| crystal | symmetry | system | method | remark | result | observed |
|---|---|---|---|---|---|---|
| BaLi₂Mg₂Si₂ (101̄0) surface | No. 166 | 3.9 Å film | GGA-PBEsol | - | E_vac − EF 2.55 eV | - |
| AuCu6In | P-6m2 | neutral Cu vacancy (site 1 of 2), 24-atom cell, from the pure elements | AM05 | doubtful: it includes the strain energy of another functional's geometry | formation energy 1.06 eV | - |
| BaSb | P-62m | K substituting for Ba (site 2 of 2), 1 in 18 | GGA-PBEsol | - | energy of substitution 1.73 eV | - |
| Pb₂SSe₂Sn (100) surface | No. 44 | 8.4 Å film | GGA-PBEsol | - | ionization potential 4.43 eV | - |
| Br₂CaHg (112̄0) surface | No. 166 | 8.3 Å film | r2SCAN+SOC | - | EA 2.47 eV | - |
| Ni₇V₆ | No. 166 | - | r²SCAN | - | density of states within about 0.4 eV of the Fermi energy 1.005 states/eV per atom; spin polarization ratio near the Fermi energy 12.56 %; highest spin moment of any atom 1.631 Bohr magnetons | - |
| Mg₂O₄Zr | No. 141 | Au atom occupying a Mg lattice site (AuMg), 1 in 8 | LDA | doubtful: it includes the strain energy of another functional's geometry | energy of substitution 7.70 eV | - |
| Pt₂W | - | film with its surfaces parallel to the (010) planes, about 8 Å thick | HSE | - | E_vac − EF 5.07 eV | - |
| GaN₅Sc₄ | No. 71 | - | GGA-PBEsol | - | speed of sound (shear waves, polycrystal) 5.411 km s⁻¹; Debye temperature from elastic wave velocities 804.8 K | - |
| O₈Sc₂V₃ | No. 12 | - | GGA-PBEsol | without LO-TO splitting | highest-frequency Γ mode without LO–TO splitting 697 1/cm | - |
| ORbTl | No. 12 | - | HSE | - | unit cell dimension a 13.65 Å; b-axis length 3.706 Å; unit-cell edge length c 6.480 Å; volumetric mass density 6.467 g cm⁻³; mean nearest-neighbour (NN) spacing 2.486 Å; conventional-cell β 106.7 ° | a = 13.42, b = 3.676, c = 6.366 Å (on the paper's own axes) |
| BaCdS2 | Pnma | neutral S vacancy (6-fold site), 32-atom cell | GGA-PBEsol | - | displacement d_max of the most displaced host atom 0.589 Å | - |
| α-C₃Mg₂ (100) surface | - | 15.8 Å film | HSE12s | - | ionization potential 5.19 eV | - |
| O₅RuW | No. 38 | neutral missing Ru atom (VRu), 28-atom cell | PBEsol+DMFT | - | largest persistent d-electron local moment in the paramagnet 0.563 Bohr magnetons; largest instantaneous d-electron local moment 1.670 Bohr magnetons | - |
| AlMnNb₆ | No. 200 | Cr atom occupying a Mn lattice site (CrMn), 1 in 4 | GGA-PBEsol | - | energy of substitution 0.40 eV | - |
| tetragonal AgInS₂ | - | Sc atom occupying an In lattice site (ScIn), 1 in 8 | PET-OMAD-S (machine-learned potential) | - | energy of substitution -2.69 eV | - |
| SnGe3Si | P1 | neutral Ge vacancy (next to 4 Sn), 30-atom cell, from the pure elements | GGA-PBEsol | - | formation energy 0.75 eV | - |
| Al₇As₆InP₂ | No. 6 | - | RS-DDH | - | calculated maximum gap around the Fermi energy 2.120 eV; calculated energy gap between occupied and unoccupied states 2.120 eV | - |
| HfNb₂S₈Sn | No. 10 | neutral Sn-on-Nb antisite defect (SnNb) (site 1 of 2), 24-atom cell | r2SCAN+D3(BJ) | - | density of states within about 0.4 eV of the Fermi energy 0.369 states/eV per atom | - |
| AlCo₅MoTa | No. 38 | - | r²SCAN | - | unit cell dimension a 4.133 Å; b-axis length 5.289 Å; unit-cell edge length c 8.734 Å; volumetric mass density 10.41 g cm⁻³; mean nearest-neighbour (NN) spacing 2.455 Å; mean bond length at the Ta site for 12-fold coordination 2.585 Å | - |
| As₂CaPd | No. 63 | - | PET-OMat-S (machine-learned potential) | - | Voigt–Reuss–Hill shear modulus 23.24 GPa; Young's modulus (Voigt–Reuss–Hill average) 63.47 GPa; Hill-averaged Poisson ratio 0.365; polycrystalline longitudinal elastic wave velocity vl 4.345 km s⁻¹; speed of sound (shear waves, polycrystal) 2.001 km s⁻¹; Debye temperature from elastic wave velocities 242.5 K | - |
| HfO₄Zr | No. 109 | Ta atom occupying a Hf lattice site (TaHf), 1 in 4 | DD-RSH-CAM | - | calculated maximum gap around the Fermi energy 4.266 eV; calculated energy gap between occupied and unoccupied states 2.254 eV; net spin magnetic moment per cell 1 Bohr magnetons; highest spin moment of any atom 0.498 Bohr magnetons | - |
| Co₂NiPt₆ (010) surface | No. 69 | 16.8 Å film | r²SCAN | - | surface formation energy 1.68 J m⁻² | - |
| Mo₂SSe₂Te | No. 160 | As atom occupying a Se lattice site (AsSe) (site 2 of 2), 1 in 8 | optB88-vdW | - | calculated energy gap between occupied and unoccupied states 0.000 eV | - |